Computed values

orthorhombic CaO<sub>4</sub>S [Ama2], spin polarization neglected
functional: DFT (r2SCAN)
volume per atom: 12.7 Å3/atom
lab value: CaO4S (Cmcm): volume 12.73 Å³/atom (diffraction)

KLa2CuTeS3 [Cmcm]
functional: DFT (r2SCAN)
ρ: 4.36 g/cm^3
decomposition energy (negative if stable): 35 meV atom⁻¹
atomization energy per atom: 4.78 eV atom⁻¹

monoclinic NbO<sub>2</sub> [P2<sub>1</sub>/c]
functional: DFT (r2SCAN)
volume per atom: 11.7 Å3/atom
lab value: NbO2 (I41/a): volume 11.59 Å³/atom (diffraction)

SbO(AsO4) [P212121]
functional: r2SCAN+rVV10
volume per atom: 14.0 Å3/atom
lab value: volume 14.04 Å³/atom (diffraction)

YCo4P3 [P4/mmm]
functional: DFT (r2SCAN)
remark: the magnetic order is undecided
magnetization M: 0.00 μB/atom

tetragonal Mg<sub>2</sub>MnNSb [P4/mmm]
functional: DFT (r2SCAN)
decomposition energy (negative if stable): 26 meV atom⁻¹

tetragonal MoO<sub>8</sub>Y<sub>2</sub>Zr [P4/nbm]
functional: hybrid DFT (HSE06)
calculated minimum direct band gap: 3.54 eV
ρ: 5.48 g/cm^3
decomposition energy (negative if stable): 37 meV atom⁻¹

tetragonal AsPo<sub>2</sub>SiZr<sub>2</sub> [P-4m2]
functional: r2SCAN+rVV10
ρ: 7.90 g/cm^3
decomposition energy (negative if stable): 40 meV atom⁻¹
atomization energy per atom: 4.93 eV atom⁻¹
DOS(E<sub>F</sub>): 0.23 per eV per atom

Ba2Pd2Pb [Immm]
functional: DFT (r2SCAN)
E<sub>f</sub>: -0.64 eV atom⁻¹

rhombohedral Ge<sub>2</sub>I<sub>2</sub>Po [R3m]
functional: r2SCAN, of the electrons alone, at long wavelengths
optical anisotropy Δn: 0.612
refractive index (RI): 3.340

triclinic CCl<sub>2</sub>NSSc [P-1]
functional: r2SCAN, of the electrons alone
optical anisotropy Δn: 0.429
refractive index (RI): 1.840

rhombohedral Rh<sub>3</sub>Tc [R-3m]
functional: DFT (r2SCAN)
lowest principal resistivity ρ<sub>min</sub> at 300 K (phonon scattering only): 9.31 μΩ-cm
electrical resistivity anisotropy ratio (max/min): 3.36
r2SCAN electron-phonon resistivity at 77 K in the Ziman approximation: 1.49 μΩ-cm
phonon-limited temperature coefficient of resistivity α (r2SCAN, 300 K): 0.373 % per K
Drude relaxation time at 300 K (r2SCAN): 8.3 fs
intraband plasma energy at the r2SCAN level: 6.96 eV

orthorhombic Ni<sub>3</sub>Rb<sub>2</sub>S<sub>4</sub> [Fmmm]
functional: DFT (r2SCAN)
magnetization M: 0.00 μB/atom

rhombohedral AgAlCu<sub>2</sub>O<sub>2</sub>Pt<sub>7</sub> [R3m]
functional: r2SCAN+rVV10
signed spin polarisation of the current (majority +, minority −): 0.0 %
rms group velocity of electrons at the Fermi energy: 4.07 10⁵ m/s
lowest Drude plasma frequency in any crystal direction: 0.42 eV
ρλ product: 8.7 10⁻¹⁶ Ω m²
resistivity–mean free path product along the most favorable axis: 5.8 10⁻¹⁶ Ω m²
resistivity scaling figure of merit ρ<sub>0</sub> × λ (worst axis): 669.5 10⁻¹⁶ Ω m²

AgGaGeSe4 [I-4]
functional: DFT (r2SCAN)
volume per atom: 25.5 Å3/atom

rhombohedral Cl<sub>3</sub>GeK [R3c]
functional: r2SCAN+rVV10
E<sub>f</sub>: -1.51 eV atom⁻¹